Computed values

α-GeTe (R3m) by DFT (PBE) => volume 27.9 A^3/atom; vs expt.: GeTe (Fm-3m): volume = 27.16 Å³/atom (diffraction)